We ran DFT-LDA on a (001) film of Ir2Ni (about 12 Å thick ({110} on the underlying cubic axes), with Pd for the outermost Ir) and found that its calculated band-gap energy is 0.00 eV.

We ran r2SCAN+SOC on the (110) surface of La2O (P4/mmm) (12.8 Å film) and found that its calculated band-gap energy is 0.00 eV.

We ran HSE on a (110)-oriented tetragonal Al4 Ni1 Pt1 Ru2 surface (P4/mmm, no. 123) (4.3 Å thick film) and found that its calculated band-gap energy is 0.00 eV.

When a (100)-oriented orthorhombic Mn3 Si1 surface (Pmmn, no. 59) (4.1 Å thick film) is calculated with r²SCAN, the calculated band-gap energy is 0.00 eV. Experimentally, bulk Mn3 Si1 (Fm-3m) has a band gap of 0 eV (a metal, no gap).

When the (11-20) surface of Cd3ZnS2Te2 (P3m1) (6.4 Å film) is calculated with GGA-PBEsol, the calculated band-gap energy is 1.82 eV.

When a (100)-oriented tetragonal Ge1 La1 N1 Pd1 surface (P4/nmm, no. 129) (3.9 Å thick film) is calculated with vdW-DF-cx, the calculated band-gap energy is 0.00 eV.

We ran rVV10 on a nanosheet of monoclinic Sb2 Se3 (P2<sub>1</sub>/c, no. 14) (1 ML) and found that its calculated band-gap energy is 1.25 eV. When bulk Sb2 Se3 (orthorhombic, Pnma) is measured, the band gap is 1.2 eV (0 K, approximate).

We ran HSE on the (100) surface of SrMg2SnSi (I4mm) (6.9 Å film) and found that its calculated band-gap energy is 0.00 eV.

We ran HSE on a (10-10)-oriented hexagonal Fe1 Pt2 surface (P-62m, no. 189) (19.1 Å thick film) and found that its calculated band-gap energy is 0.00 eV.

We ran HSE on the (110) surface of Sc3TiIr4 (P4/mmm) (10.9 Å film) and found that its calculated band-gap energy is 0.00 eV.

When OsAl2 (I4/mmm) is calculated with HSE, the calculated band-gap energy is 1.02 eV.

We ran r²SCAN on the (100) surface of Hf2TaMoSi2 (Pmn21) (3.5 Å film) and found that its calculated band-gap energy is 0.00 eV.

When a (100)-oriented tetragonal Si1 Te4 Tl2 Zn1 surface (I-42m, no. 121) (16.7 Å thick film) is calculated with r²SCAN, the calculated band-gap energy is 0.95 eV.

We ran HISS on a (10-10)-oriented hexagonal Cr1 P1 Pd1 surface (P-62m, no. 189) (21.9 Å thick film) and found that its calculated band-gap energy is 0.00 eV.

We ran r²SCAN on orthorhombic Al2 Cu2 Zn1 (Pmmn, no. 59) and found that its calculated band-gap energy is 0.00 eV.

We ran AM05 on InAl2PSb2 (Cm) and found that its calculated band-gap energy is 0.00 eV.

When a (11-20)-oriented hexagonal Po1 Ti1 surface (P6<sub>3</sub>/mmc, no. 194) (9.3 Å thick film) is calculated with HSE, the calculated band-gap energy is 0.00 eV.

When monoclinic Mo3 Re1 S9 Te1 W1 (Cm, no. 8) is calculated with HSE06+D3(BJ), the calculated band-gap energy is 0.00 eV.

When Ru5PdGa6 (Immm) is calculated with HSE12s, the calculated band-gap energy is 0.00 eV.

When a (10-10)-oriented hexagonal Au1 In1 surface (P6<sub>3</sub>/mmc, no. 194) (11.2 Å thick film) is calculated with HSE, the calculated band-gap energy is 0.00 eV. In the lab, bulk Au1 In1 (phase not stated) shows a band gap of 0 eV (a metal, no gap).

We ran GGA-PBEsol on tetragonal Ga1 Hg1 Na1 O4 Zn1 (I-4, no. 82) and found that its calculated band-gap energy is 0.54 eV.

We ran r²SCAN on the (001) surface plane of michenerite (PdBiTe) (6.6 Å thick film) and found that its calculated band-gap energy is 0.39 eV. When bulk PdBiTe (cobaltite type, P213) is measured, the band gap is 0 eV (a metal, no gap).

We ran GGA-PBEsol on a (010)-oriented monoclinic Mo5 Nb1 surface (C2/m, no. 12) (4.5 Å thick film) and found that its calculated band-gap energy is 0.00 eV.

When a (010)-oriented monoclinic Bi2 F8 Zn1 surface (C2/m, no. 12) (11.0 Å thick film) is calculated with HISS (remark: doubtful: the cell may not be fully relaxed), the calculated band-gap energy is 6.38 eV.

We ran GGA-PBEsol on a (11-20)-oriented rhombohedral Al5 Co2 Ni1 Ru2 surface (R-3m, no. 166) (4.1 Å thick film) and found that its calculated band-gap energy is 0.00 eV.

When a (100)-oriented tetragonal N1 Ti1 V2 surface (P4/nmm, no. 129) (7.5 Å thick film) is calculated with HSE, the calculated band-gap energy is 0.00 eV.

When the (110) surface of TlCuHfS3 (Cmcm) (10.6 Å film) is calculated with HSE, the calculated band-gap energy is 2.00 eV.

When the (100) surface of CoPdNi2 (I-4m2) (5.4 Å film) is calculated with HISS, the calculated band-gap energy is 0.00 eV.

We ran r2SCAN+SOC on PtPd5GeSi2 (Amm2) and found that its calculated band-gap energy is 0.00 eV.

When the (110) surface of SrCa2Zn3 (P4/mmm) (10.4 Å film) is calculated with HSE, the calculated band-gap energy is 0.00 eV.

When CaRu4Ge6 (I-42m) is calculated with HSE, the calculated band-gap energy is 0.00 eV.

We ran r2SCAN+SOC on a (11-20)-oriented trigonal Ba1 Sb2 Zn2 surface (P-3m1, no. 164) (9.1 Å thick film) and found that its calculated band-gap energy is 0.91 eV.